First-principles data

SevenNet-0 (machine-learned potential) run on Cr3 N8 Nb2 Ti3 (Pm), (010) in-plane biaxial strain of +3.6% finished: atomic volume = 10.1 A^3/atom
MS2 run on HfMo (Pm-3m) finished: N(E) within ~0.2 eV of E_F = 1.776 states/eV per atom, avg. Fermi velocity v_F = 4.337 10⁵ m/s
PBEsol run on B4 P1 Sb3 (P-43m) finished: hole effective mass (harmonic mean over directions) = 0.354 m_e
PBEsol run on BST 50/50 (BaSrTi2O6) (I4mm), uniaxial strain ε = +2% along [100] finished: calculated smallest direct gap = 1.758 eV [experimental value: BaSrTi2O6 (alloy, Pm-3m): smallest direct gap 3.96 eV (film, optical transmittance)]
PBEsol run on C1 Mo1 N2 Ti2 (P-3m1), uniaxial strain ε = +1.6% along [1-100] finished: atomic volume = 9.7 A^3/atom
PET-OMat-S (machine-learned potential) run on B2 Si1 V5 (I4/mcm), (001) in-plane biaxial strain of -2% finished: strain energy E_s = 14.44 meV atom⁻¹, mean biaxial stress (tension positive) = -10.66 GPa
PBE run on PbTiO3 (I4/mcm) finished: calculated bandgap energy = 1.61 eV
PBE run on Cd1 Mg1 O3 Zn1 (Imm2), ε = +3% along [100], all other strain components zero (remark: without LO-TO splitting) finished: ω_max(Γ) = 509 cm⁻¹